DFT results

formula	space group	system	theory	remark	result	lab value
Zr2MnZn	P4/mmm, no. 123	-	MS-PBEl	-	density of states within about 0.4 eV of the Fermi level 0.746 states/eV per atom	-
CsHg2TlSe4	I222, no. 23	-	r²SCAN	-	median energy of the optical transitions 4.450 eV	-
Co2Pt2Ni3	R-3m, no. 166	(11-20)-oriented surface, 5.2 Å thin film	PBEsol	-	density of states within about 0.2 eV of the Fermi level 1.522 states/eV per atom; spin polarisation near the Fermi level -74.02 %; largest spin moment on one atom 1.992 μB	-
Hf2S	P63/mmc, no. 194	-	r2SCAN+SOC	-	density of states within about 0.4 eV of the Fermi level 0.439 states/eV per atom	-
RbFeS2O8	P-3, no. 147	neutral iron antisite on the sulfur site, 36-site supercell	PBEsol	not the ground state	net spin moment of the cell 17 μB; largest spin moment on one atom 3.835 μB	-
LuScB2O6	R-3, no. 148	-	HSE06	doubtful: it includes the strain energy of another functional's geometry	energy of mixing from LuBO3 and ScBO3 in the R-3c structure -2.006 meV/atom	-
Sr3ScCrO6	R-3c	Ba substituting for Sr, 8.33% Ba	HISS	not the ground state	calculated widest gap near the Fermi level 5.184 eV; calculated gap between filled and empty levels 5.184 eV; net spin moment of the cell 12 μB; largest spin moment on one atom 2.588 μB	-
Zr2ScRhCu2Al3	Amm2, no. 38	-	PBEsol	-	volume 16.5 Å³ per atom	-
Ta2NbSi3C6	P3m1, no. 156	neutral niobium antisite on the silicon site (site 1 of 3), 36-atom cell, chemical potentials of the pure elements	HSE06	doubtful: it includes the strain energy of another functional's geometry	formation energy 0.86 eV	-
Ti2Mo3	C2/m, no. 12	(100)-oriented surface, 12.7 Å thin film	r²SCAN	-	density of states within about 0.2 eV of the Fermi level 1.054 states/eV per atom	-
LaCuS2	R-3m	-	MACE-MPA-0 (machine-learned potential)	-	volume 30.3 Å³ per atom	LaCuS2 (P21/c): volume 20.70 Å³/atom (diffraction)
RaWF6	R-3m, no. 166	(11-20)-oriented surface, 3.8 Å thin film	N12	-	work function 3.48 eV	-
InCoTiS3	P21/m, no. 11	neutral vacant cobalt site, 36-atom cell, chemical potentials of the pure elements	PBEsol	-	formation energy 0.81 eV	-
SrZrPd2	P4/mmm, no. 123	(110)-oriented surface, 9.6 Å thin film	HSE06	-	calculated band gap 0.00 eV	-
TiMoSe4	Cm, no. 8	2D form, 3-layer	r2SCAN+D3(BJ)-ATM	-	work function 5.84 eV	-
Li3AcBi2	P-3m1, no. 164	(11-20)-oriented surface, 9.5 Å thin film	PBEsol	-	electron affinity 3.05 eV	-
Na2UI6	R-3, no. 148	2D form, layer count 1	r2SCAN+D3(BJ)	-	electron affinity 5.22 eV	-
YScPt2	P4/mmm, no. 123	-	r²SCAN	-	lattice constant a 3.386 Å; lattice constant c 6.786 Å; density 11.19 g/cm³; mean distance to the nearest neighbour 2.891 Å; mean distance from Y to its 14 nearest neighbours 3.183 Å	-
Mg2Zn2S3Se	R3m	In substituting for Zn (next to 4 S), 1 in 8	HSE06	doubtful: it includes the strain energy of another functional's geometry	substitution energy 1.87 eV	-
In2SnSiO6	P31m, no. 157	-	DD-r2SCANH	-	calculated band gap 3.83 eV	-
Zr3TiSb2As2	P3m1, no. 156	neutral antimony antisite on the titanium site, 32-atom cell, chemical potentials of the pure elements	r2SCAN+SOC	doubtful: it includes the strain energy of another functional's geometry	formation energy 3.80 eV	-
Zr2PdAl3	R-3m, no. 166	hafnium replacing zirconium, 1/8 substitution	PET-OMat-S (machine-learned potential)	-	substitution energy 0.22 eV	-
Rb2LiInF6	Fm-3m	-	HISS	-	calculated widest gap near the Fermi level 9.078 eV; calculated gap between filled and empty levels 9.078 eV	-
RaSb2O6	P-31m	-	rMS-RPBEl	-	electron effective mass 0.40 electron masses	-
ordered TaW0.75Mo0.25	Pmmm, no. 47	niobium replacing tantalum (next to 4 Mo and 4 W), 1/16 substitution	OFR2	-	density of states within about 0.4 eV of the Fermi level 0.797 states/eV per atom	-
NiAuSn3	P21/c, no. 14	-	N12	-	density of states within about 0.4 eV of the Fermi level 0.450 states/eV per atom	-
La2Pd3InGa4	C222, no. 21	silicon replacing gallium (site 1 of 3), 1/12 substitution	r²SCAN	doubtful: it includes the strain energy of another functional's geometry	substitution energy -0.10 eV	-
Hg2ZnS3	Cmc21, no. 36	(100)-oriented surface, 12.1 Å thin film	r²SCAN	-	surface energy 0.23 J/m²	-
RbBrF2	R-3m	(11-20) surface, 4.6 Å film	r2SCAN+D3(BJ)	-	ionization energy 6.76 eV	-
thortveitite (Sc2Si2O7)	C2/m, no. 12	niobium replacing silicon, 1/8 substitution	r²SCAN	-	substitution energy 2.62 eV	-
MgNbGa2	P4/mmm, no. 123	zinc replacing magnesium, 1/8 substitution	r²SCAN	-	lattice constant a 4.097 Å; lattice constant c 3.889 Å; mean distance from the doped site to its 12 nearest neighbours 2.814 Å; change in volume per atom -0.815 %	-
Rb2PbO3	Pnma, no. 62	gallium replacing lead, 1/4 substitution	AM05	-	net spin moment of the cell 1.003 μB; largest spin moment on one atom 0.467 μB	-